First-principles data

[HSE06] MoSSe in P-6m2: theoretical energy band gap = 1.14 eV [measured: MoSSe (P3m1): optical gap = 1.68 eV (film, 1 layer, photoluminescence)]
[PBEsol] NaCuS in P4/nmm, +3% biaxial strain in the (001) plane, other dimensions held: strain-induced change in total energy = 10.59 meV atom⁻¹, average in-plane normal stress (+ tensile, − compressive) = 3.325 GPa
[PBE] VAlBa2O6 in P4/mmm, No. 123: formation energy from the elements = -2.68 eV per atom
[MACE-MPA-0 (machine-learned potential)] Cu3Ni2 in C2/m, No. 12: V/N = 11.5 Å3/atom
[PBEsol] InBi (indium bismuthide) in P4/nmm, No. 129, -1.2% strain applied along the [001] axis: V/N = 29.1 Å3/atom [measured: unstrained InBi (P4/nmm): volume = 29.88 Å³/atom (diffraction)]
[LDA] TiTa2HfO8 in Cmmm, No. 65: magnetization M = 0.08 μB per atom
[PBEsol] SnSi7Ge8 in P-4m2, at 2 GPa: relative change in volume ΔV/V_0 = -2.416 %
[PBE+D3] Pb2Si2CGe3 in Pm, No. 6: theoretical energy band gap = 0.00 eV
[PBE+U] zircon gadolinium vanadate: lattice parameter a = 7.310 angstrom, lattice parameter c = 6.421 angstrom [measured: a = 7.211, c = 6.35 Å (zircon type, X-ray diffraction)]
[r2SCAN] Mo3Nb3Ti2 in Pmm2, No. 25, under biaxial strain of -1.2% in the (010) plane: density of electronic states g(E) within roughly 0.2 eV on either side of the Fermi level = 1.124 states/eV per atom, strain-induced change in total energy = 3.953 meV atom⁻¹, average in-plane normal stress (+ tensile, − compressive) = -3.008 GPa
[PBEsol] Li2PNbS6 in R3, No. 146: electron effective mass m* = 1.33 m0
[PBE+D3(BJ)] CoSnH3 in Cmcm, -1.5% uniaxial strain along [001]: density of electronic states g(E) within roughly 0.2 eV on either side of the Fermi level = 0.389 states/eV per atom, strain-induced change in total energy = 0.718 meV atom⁻¹, tension-positive uniaxial stress = -1.377 GPa